Simulation summary

With HSE06, we obtain for strontium incorporated on the barium sublattice (SrBa) in rhombohedral BaTiO<sub>3</sub> (substitution level 1/7) a calculated largest energy gap near the Fermi level of 3.884 eV and a calculated gap between the highest occupied and lowest unoccupied levels of 3.884 eV. In experiments on BaTiO3 (P4mm), the band gap is 3.2 eV (undoped).

With RS-DDH, we obtain for HfS3 (space group P21/m) a calculated largest energy gap near the Fermi level of 2.061 eV and a calculated gap between the highest occupied and lowest unoccupied levels of 2.061 eV. In the lab, it shows an optical gap of 1.95 eV (ZrSe3 type, diffuse reflectance spectroscopy).

With LDA, we obtain for a neutral indium vacancy (VIn) in Sc<sub>3</sub>In<sub>2</sub>AlN<sub>6</sub> (space group P-3m1) (36-atom supercell) a calculated largest energy gap near the Fermi level of 1.552 eV and a calculated gap between the highest occupied and lowest unoccupied levels of 0.000 eV.

Calculations on AlNbO4 (space group P2/c) with r2SCANh yield a calculated largest energy gap near the Fermi level of 4.550 eV and a calculated gap between the highest occupied and lowest unoccupied levels of 4.550 eV.

Calculations on selenium incorporated on the sulfur sublattice (SeS) (site 3 of 5) in a sheet of Mo<sub>3</sub>S<sub>5</sub>Te (substitution level 1/15) with r2SCAN yield a calculated largest energy gap near the Fermi level of 1.536 eV and a calculated gap between the highest occupied and lowest unoccupied levels of 1.536 eV.

Calculations on LiNb3O8 (space group Cmcm) with HSE06 yield a calculated largest energy gap near the Fermi level of 4.221 eV and a calculated gap between the highest occupied and lowest unoccupied levels of 4.221 eV. Experimentally, LiNb3O8 (P21/c) has a band gap of 3.89 eV (powder, optical absorption edge).

With DD-RSH-CAM, we obtain for TiO<sub>2</sub>-II a calculated largest energy gap near the Fermi level of 5.038 eV and a calculated gap between the highest occupied and lowest unoccupied levels of 5.038 eV. Experimentally, TiO2 (Pbcn) has an optical gap of 3.18 eV (nanostructure, roughly, taken as an indirect gap, at an unstated temperature, by EELS and diffuse reflectance, on a nanocrystalline powder).

Calculations on GaAl<sub>4</sub>As<sub>2</sub>Sb<sub>3</sub> (space group R3m) with HSE06 yield a calculated largest energy gap near the Fermi level of 0.923 eV and a calculated gap between the highest occupied and lowest unoccupied levels of 0.923 eV.

Calculations on N substituting for Si (site 3 of 3) in Fe4TiSi3 (space group P4/mmm) (1 in 12) with HSE06 yield a calculated largest energy gap near the Fermi level of 0.653 eV and a calculated gap between the highest occupied and lowest unoccupied levels of 0.000 eV.

With HSE06, we obtain for selenium incorporated on the chlorine sublattice (SeCl) in Rb<sub>2</sub>AuCl (space group R-3m) (substitution level 1/7) a calculated largest energy gap near the Fermi level of 1.953 eV, a calculated gap between the highest occupied and lowest unoccupied levels of 1.165 eV and a total magnetization of the cell of 1 μ_B.

With HISS, we obtain for a neutral tellurium-on-sulfur antisite (TeS) in a sheet of InGaSTe (36-atom supercell) a calculated largest energy gap near the Fermi level of 2.746 eV and a calculated gap between the highest occupied and lowest unoccupied levels of 2.746 eV.

With HSE06, we obtain for sulfur incorporated on the oxygen sublattice (SO) in BaH<sub>4</sub>O<sub>2</sub>Br<sub>2</sub> (space group C2/c) (substitution level 1/16) a calculated largest energy gap near the Fermi level of 5.593 eV and a calculated gap between the highest occupied and lowest unoccupied levels of 5.593 eV.

With HSE06+D3(BJ), we obtain for Pb substituting for Ga (site 2 of 3) in In3Ga3S2Te4 (space group Cm) (1 in 9) a calculated largest energy gap near the Fermi level of 0.923 eV and a calculated gap between the highest occupied and lowest unoccupied levels of 0.000 eV.

With HSE06, we obtain for lead incorporated on the silver sublattice (PbAg) (next to 3 Te) in Rb<sub>2</sub>Ag<sub>2</sub>SeTe (space group P-6m2) (substitution level 1/8) a calculated largest energy gap near the Fermi level of 1.272 eV and a calculated gap between the highest occupied and lowest unoccupied levels of 0.000 eV.

With HSE06, we obtain for lead incorporated on the indium sublattice (PbIn) (next to 4 P) in In<sub>2</sub>Ga<sub>2</sub>P<sub>3</sub>As (space group Cm) (substitution level 1/8) a calculated largest energy gap near the Fermi level of 0.517 eV and a calculated gap between the highest occupied and lowest unoccupied levels of 0.000 eV.

Calculations on a neutral scandium-on-copper antisite (ScCu) (site 2 of 2) in ScCu<sub>4</sub>In<sub>3</sub>O<sub>8</sub> (space group P2/m) (32-atom supercell) with HSE06 yield a calculated largest energy gap near the Fermi level of 1.666 eV and a calculated gap between the highest occupied and lowest unoccupied levels of 0.462 eV.

With HISS, we obtain for CsCu3O2 (space group P-3m1) a calculated largest energy gap near the Fermi level of 3.376 eV and a calculated gap between the highest occupied and lowest unoccupied levels of 3.376 eV.

Calculations on zinc incorporated on the silver sublattice (ZnAg) in Ag<sub>2</sub>CdSnS<sub>2</sub>Se<sub>2</sub> (space group Fmm2) (Zn doping level: 25%) with LDA yield a calculated largest energy gap near the Fermi level of 0.511 eV and a calculated gap between the highest occupied and lowest unoccupied levels of 0.000 eV.

With r2SCAN+rVV10, we obtain for Ge substituting for Mo in 2H-MoS2 (space group P63/mmc) (1 in 8) a calculated largest energy gap near the Fermi level of 0.587 eV and a calculated gap between the highest occupied and lowest unoccupied levels of 0.000 eV.

Calculations on SrAuO<sub>2</sub> (space group C2/m) with HSE06 yield a calculated largest energy gap near the Fermi level of 3.088 eV and a calculated gap between the highest occupied and lowest unoccupied levels of 3.088 eV.

Calculations on titanium incorporated on the scandium sublattice (TiSc) (site 1 of 3) in Sc<sub>3</sub>AlN<sub>4</sub> (space group Pmmn) (Ti doping level: 8.33%) with r2SCAN yield a calculated largest energy gap near the Fermi level of 0.592 eV and a calculated gap between the highest occupied and lowest unoccupied levels of 0.000 eV.

Calculations on Ge substituting for B in SrGa2B2O7 (space group R32) (1 in 8) with LDA (remark: doubtful) yield a calculated largest energy gap near the Fermi level of 1.975 eV.

Calculations on nitrogen incorporated on the oxygen sublattice (NO) (site 1 of 5) in NaBaScSi<sub>2</sub>O<sub>7</sub> (space group P2<sub>1</sub>/m) (substitution level 1/14) with HSE06 yield a calculated largest energy gap near the Fermi level of 3.119 eV, a calculated gap between the highest occupied and lowest unoccupied levels of 3.061 eV, a total magnetization of the cell of 1 μ_B and a largest single-site spin moment (m<sub>max</sub>) of 0.605 μ_B.

With HSE12s, we obtain for GeC (space group P2/m) a calculated largest energy gap near the Fermi level of 0.212 eV and a calculated gap between the highest occupied and lowest unoccupied levels of 0.212 eV.

Calculations on Rb<sub>2</sub>Ag<sub>2</sub>ZrSe<sub>2</sub>Te<sub>2</sub> (space group C2) with DD-RSH-CAM yield a calculated largest energy gap near the Fermi level of 3.034 eV and a calculated gap between the highest occupied and lowest unoccupied levels of 3.034 eV.

With HSE06, we obtain for Cs4AgI3 (space group Cmmm) a calculated largest energy gap near the Fermi level of 2.584 eV and a calculated gap between the highest occupied and lowest unoccupied levels of 2.584 eV.

Calculations on a neutral chlorine vacancy (VCl) (2-fold site) in NbCl<sub>3</sub>Br (space group C2/m) (30-atom supercell) with HSE06+D3(BJ) yield a calculated largest energy gap near the Fermi level of 1.503 eV, a calculated gap between the highest occupied and lowest unoccupied levels of 0.000 eV, a total magnetization of the cell of 1 μ_B and a largest single-site spin moment (m<sub>max</sub>) of 0.186 μ_B.

Calculations on neutral interstitial rhodium (Rh<sub>i</sub>) in CdRhF<sub>6</sub> (space group R-3) (32-atom supercell) with HSE06 yield a calculated largest energy gap near the Fermi level of 1.950 eV, a calculated gap between the highest occupied and lowest unoccupied levels of 1.454 eV, a total magnetization of the cell of 1 μ_B and a largest single-site spin moment (m<sub>max</sub>) of 0.700 μ_B.

Calculations on BaSrNCl (space group R3m) with DD-r2SCANH yield a calculated largest energy gap near the Fermi level of 3.204 eV and a calculated gap between the highest occupied and lowest unoccupied levels of 3.204 eV.

With HSE06, we obtain for a neutral Se vacancy (site 1 of 2) in CaMg5Se6 (space group C2/m) (36-atom cell) a calculated largest energy gap near the Fermi level of 1.489 eV and a calculated gap between the highest occupied and lowest unoccupied levels of 1.489 eV.

With HSE06, we obtain for Se substituting for O (site 3 of 4) in NaH2S2O4 (space group C2) (12.5% Se) a calculated largest energy gap near the Fermi level of 4.099 eV and a calculated gap between the highest occupied and lowest unoccupied levels of 4.099 eV.

Calculations on neutral interstitial barium (Ba<sub>i</sub>) in BaSiF<sub>6</sub> (space group Fm-3m) (32-atom supercell) with HSE06 yield a calculated largest energy gap near the Fermi level of 7.794 eV and a calculated gap between the highest occupied and lowest unoccupied levels of 1.250 eV.